First-principles data

Q: What does HSE06 give for Cu2HgGeSe2Te2 in Fmm2 (remark: doubtful: it includes the strain energy of another functional's geometry)?
A: The formation energy from the elements is -0.28 eV atom⁻¹.

Q: What does LDA give for WC-type HfS in P-6m2 (-2.4% biaxial strain in the (11-20) plane)?
A: The calculated E_gap is 0.00 eV.

Task: estimate the PET-OMat-S (machine-learned potential) result for CuCo5 in P-62m, No. 189.
Answer: atomic volume 11.0 Å3/atom

Q: What does PBEsol give for Cs4Au2PAs in Amm2 (remark: doubtful)?
A: The one-third of the trace of the high-frequency dielectric tensor is 7.565 and the orientationally averaged refractive index in the long-wavelength limit is 2.750.

Task: estimate the r2SCAN result for AlB3N4 in P-4m2 (+3.6% biaxial strain in the (001) plane).
Answer: strain component in the direction normal to (001) -1.906 %

Task: estimate the HSE06 result for MgCd3O4 in P-43m, No. 215.
Answer: calculated minimum direct energy gap 1.826 eV

Task: estimate the PBEsol result for Cs2BaCa2Se4 in C2/m (remark: doubtful).
Answer: directional harmonic mean hole mass ⟨1/m_h*⟩⁻¹ 1.188 m_e

Experiment gives BaZnGe (P63/mmc) a volume of 27.68 Å³/atom (diffraction).
Q: What does LDA give for BaZnGe in Cmcm, No. 63?
A: The atomic volume is 25.9 Å3/atom.